We ran DFT (r2SCAN) on TlSeO4 [R-3] and found that its volume per atom is 16 Å3/atom.

When BaCu6Sn2 [P4/mmm] is calculated with DFT (r2SCAN), the volume per atom is 18 Å3/atom.

When Ti3Co4Ge4 [Immm] is calculated with DFT (r2SCAN), the volume per atom is 14 Å3/atom.

We ran DFT (r2SCAN) on PrNiB4 [I4/mmm] and found that its volume per atom is 11 Å3/atom.

When Ca2Ir3PdGe4 [P-4m2] is calculated with DFT (r2SCAN), the volume per atom is 18 Å3/atom.

When SrAgSbTe3 [P21/m] is calculated with r2SCAN+rVV10, the volume per atom is 31 Å3/atom.

When Eu5Ge3 [I4/mcm] is calculated with DFT (r2SCAN), the volume per atom is 29 Å3/atom.

When YPdSi2 [Pnma] is calculated with DFT (r2SCAN), the volume per atom is 18 Å3/atom.

In the lab, Ba2CaWN4 (Fddd) shows a volume of 18.27 Å³/atom (293 K, diffraction). When Ba2CaWN4 [Pbca] is calculated with DFT (r2SCAN), the volume per atom is 19 Å3/atom.

We ran DFT (r2SCAN) on Ti2V4Al3 [C2/m] and found that its volume per atom is 15 Å3/atom.

When Na2CuNiF6 [P21/c] is calculated with r2SCAN+U, the volume per atom is 11 Å3/atom.

When Y2Co2GeC [Immm] is calculated with DFT (r2SCAN), the volume per atom is 17 Å3/atom.

We ran DFT (r2SCAN) on EuNiGe [P21/c] and found that its volume per atom is 20 Å3/atom.

When Ba2MgThSe5 [Cmc21] is calculated with r2SCAN+rVV10, the volume per atom is 30 Å3/atom.

When Ba2Au6InAl [C2/m] is calculated with DFT (r2SCAN), the volume per atom is 26 Å3/atom.

When Y4MgFe [C2/m] is calculated with DFT (r2SCAN), the volume per atom is 28 Å3/atom.

We ran DFT (r2SCAN) on Ba3Pd3Sn [Cmcm] and found that its volume per atom is 29 Å3/atom.

Measurements on Se (P21/c) find a volume of 30.13 Å³/atom (diffraction). We ran r2SCAN+rVV10 on Se [C2/c] and found that its volume per atom is 29 Å3/atom.

Measurements on C7H6FNO4 (C2/c) find a volume of 10.25 Å³/atom (293 K, diffraction). When C7H6FNO4 [C2/c] is calculated with r2SCAN+rVV10, the volume per atom is 10 Å3/atom.

We ran DFT (r2SCAN) on Ba6Ge5N2 [Pmmn] and found that its volume per atom is 29 Å3/atom.

When K3Ba2AmO6 [C2/m] is calculated with DFT (r2SCAN), the volume per atom is 19 Å3/atom.

We ran DFT (r2SCAN) on La2Ag3Ga4Al [P-4m2] and found that its volume per atom is 21 Å3/atom.

When Sr2YPt9 [R-3m] is calculated with DFT (r2SCAN), the volume per atom is 19 Å3/atom.

When Sc4SnSbN [Cmcm] is calculated with DFT (r2SCAN), the volume per atom is 20 Å3/atom.